Simulation summary

r2SCAN gives Ir2La2O7 in #227 (remark: the magnetic order is undecided) a maximum local magnetic moment of 0.37 μB, a magnetisation μ_0M of 0.10 T and a magnitude of the spin polarisation of the Fermi-level density of states of 42 %.

r2SCAN predicts that Fe in I-43m has a maximum local magnetic moment of 3.12 μB, a magnetisation μ_0M of 2.61 T, a magnitude of the spin polarisation of the Fermi-level density of states of 19 % and an energy gain of the FM state over the most stable alternative spin configuration of 53 meV per magnetic atom. In the lab, Fe (bcc, Im-3m) shows a saturation magnetisation of 2.202 T (extrapolated to 0 K). In the lab, Fe (γ (fcc), Fm-3m) shows an ordered moment of 0.7 μB (for Fe, approximate, metastable γ-Fe at low temperature).

r²SCAN+U gives NaFeF3 (sodium iron trifluoride) in #63 a maximum local magnetic moment of 3.47 μB, a magnetisation μ_0M of 0.00 T and an energy gain of the FM state over the most stable alternative spin configuration of -9 meV per magnetic atom. As measured, NaFeF3 (Pnma) has an ordered moment of 4.25 μB (for Fe, at 2 K, by neutron diffraction, on a powder).

r²SCAN+U predicts that NaCaFe2Si4O12 in P1 has a maximum local magnetic moment of 4.02 μB, a magnetisation μ_0M of 0.00 T and an energy gain of the FM state over the most stable alternative spin configuration of -2 meV per magnetic atom.

r2SCAN gives FeNi3Al2 in P-3m1 a maximum local magnetic moment of 3.06 μB, a magnetisation μ_0M of 0.00 T, a magnitude of the spin polarisation of the Fermi-level density of states of 0.00 % and an energy gain of the FM state over the most stable alternative spin configuration of -43 meV per magnetic atom.

HSE06 gives CuO12V5 in #5 (remark: the magnetic order is undecided) a maximum local magnetic moment of 1.50 μB, a magnetisation μ_0M of 0.10 T and an energy gain of the FM state over the most stable alternative spin configuration of 0.0 meV per magnetic atom.

r²SCAN+rVV10 predicts that GaTi3Zn2 in #123 (remark: the magnetic order is undecided) has a maximum local magnetic moment of 0.72 μB, a magnetisation μ_0M of 0.00 T, a magnitude of the spin polarisation of the Fermi-level density of states of 0.00 % and an energy gain of the FM state over the most stable alternative spin configuration of -4 meV per magnetic atom.

r2SCAN predicts that CoSc5 in #63 has a maximum local magnetic moment of 1.14 μB, a magnetisation μ_0M of 0.18 T, a magnitude of the spin polarisation of the Fermi-level density of states of 53 % and an energy gain of the FM state over the most stable alternative spin configuration of 7 meV per magnetic atom.

r2SCAN predicts that Fe13Si3 in Pm-3m has a maximum local magnetic moment of 2.85 μB, a magnetisation μ_0M of 2.00 T, a magnitude of the spin polarisation of the Fermi-level density of states of 51 % and an energy gain of the FM state over the most stable alternative spin configuration of 95 meV per magnetic atom.

HSE06 predicts that O9Sr2V3 in #9 has a maximum local magnetic moment of 0.70 μB, a magnetisation μ_0M of 0.00 T and an energy gain of the FM state over the most stable alternative spin configuration of -3 meV per magnetic atom.

r2SCAN predicts that Fe4Ni3 in #139 has a maximum local magnetic moment of 2.94 μB, a magnetisation μ_0M of 1.96 T, a magnitude of the spin polarisation of the Fermi-level density of states of 56 % and an energy gain of the FM state over the most stable alternative spin configuration of 33 meV per magnetic atom.

r2SCAN gives AlCoFe14 in #65 a maximum local magnetic moment of 2.83 μB, a magnetisation μ_0M of 2.37 T, a magnitude of the spin polarisation of the Fermi-level density of states of 37 % and an energy gain of the FM state over the most stable alternative spin configuration of 95 meV per magnetic atom.

r2SCAN gives Cu3LaO12Ru4 in #204 (remark: the magnetic order is undecided) a maximum local magnetic moment of 0.83 μB, a magnetisation μ_0M of 0.22 T, a magnitude of the spin polarisation of the Fermi-level density of states of 100 % and an energy gain of the FM state over the most stable alternative spin configuration of -22 meV per magnetic atom.

r2SCAN gives B6Mn5 in #65 a maximum local magnetic moment of 2.43 μB, a magnetisation μ_0M of 1.46 T, a magnitude of the spin polarisation of the Fermi-level density of states of 23 % and an energy gain of the FM state over the most stable alternative spin configuration of 8 meV per magnetic atom.

r2SCAN gives CaCo2GeN in Cmcm a maximum local magnetic moment of 1.03 μB, a magnetisation μ_0M of 0.00 T, a magnitude of the spin polarisation of the Fermi-level density of states of 0.00 % and an energy gain of the FM state over the most stable alternative spin configuration of -53 meV per magnetic atom.

r2SCAN predicts that Co3Dy2Fe in #166 (remark: 4f moments left out) has a maximum local magnetic moment of 2.63 μB, a magnetisation μ_0M of 0.63 T, a magnitude of the spin polarisation of the Fermi-level density of states of 54 % and an energy gain of the FM state over the most stable alternative spin configuration of 57 meV per magnetic atom.

HSE06 predicts that La3Mn2Sb3O14 in R-3m has a maximum local magnetic moment of 4.29 μB, a magnetisation μ_0M of 0.00 T and an energy gain of the FM state over the most stable alternative spin configuration of -1 meV per magnetic atom.

r²SCAN+U gives MgTiVO4 in Imma a maximum local magnetic moment of 1.54 μB, a magnetisation μ_0M of 0.46 T and an energy gain of the FM state over the most stable alternative spin configuration of 1 meV per magnetic atom.

r2SCAN predicts that La2IrO6 in P21/c has a maximum local magnetic moment of 1.11 μB, a magnetisation μ_0M of 0.00 T and an energy gain of the FM state over the most stable alternative spin configuration of -21 meV per magnetic atom.

r2SCAN predicts that ordered MnSb0.75As0.25 in #187 has a maximum local magnetic moment of 3.91 μB, a magnetisation μ_0M of 1.06 T, a magnitude of the spin polarisation of the Fermi-level density of states of 8 % and an energy gain of the FM state over the most stable alternative spin configuration of 11 meV per magnetic atom.

r2SCAN gives CaCoN in #131 a maximum local magnetic moment of 1.42 μB, a magnetisation μ_0M of 0.00 T and an energy gain of the FM state over the most stable alternative spin configuration of -236 meV per magnetic atom.

HSE06 predicts that mullite-type Mn2O5Y has a maximum local magnetic moment of 3.25 μB, a magnetisation μ_0M of 0.00 T and an energy gain of the FM state over the most stable alternative spin configuration of -15 meV per magnetic atom. Measurements on Mn2O5Y (phase not stated) find an ordered moment of 3.25 μB (for Mn, 4.2 K, Mn3+ site, helical order, neutron diffraction).

r2SCAN predicts that AuPtTi6 in #200 has a maximum local magnetic moment of 0.28 μB, a magnetisation μ_0M of 0.00 T, a magnitude of the spin polarisation of the Fermi-level density of states of 0.00 % and an energy gain of the FM state over the most stable alternative spin configuration of -7 meV per magnetic atom.

r2SCAN gives gamma-Co2Zn11 a maximum local magnetic moment of 0.87 μB, a magnetisation μ_0M of 0.10 T, a magnitude of the spin polarisation of the Fermi-level density of states of 58 % and an energy gain of the FM state over the most stable alternative spin configuration of 22 meV per magnetic atom.